HfTiO4 (hafnium titanate) in Pmmm, No. 47 by DFT-r2SCAN -> average volume per atom 11 Å³ per atom
Al2BP3 in P3m1, No. 156, Se at the P position (next to 4 Al), dopant: Se, 8.33% by DFT-r2SCAN -> cell length a 3.663 Å, cell length c 9.150 Å, average distance from the dopant site to its 4 nearest neighbors 2.459 Å, ΔV_atom/V_atom 0.837 %
rock-salt thallium bromide(001) in Fm-3m, No. 225, thickness t = 13.5 Å by optB88-vdW -> calculated minimum vertical band gap 2.627 eV; vs experimental value: bulk TlBr (Pm-3m): smallest direct gap = 3.05 eV (optical)
Cd6TeSSe4 in Cm, No. 8 by PET-MAD-S 1.6 (machine-learned potential) -> GH 13.45 GPa, aggregate Young's modulus Y (VRH) 36.83 GPa, frequency of the highest optical mode at Γ in the computed cell 261.2 cm-1, enthalpy of mixing ΔH_mix from the Cm end members Cd3SSe2 and Cd3TeSe2 1.839 meV per atom, Poisson's ratio (Hill) 0.370, longitudinal acoustic velocity (polycrystalline average) 3.456 km/s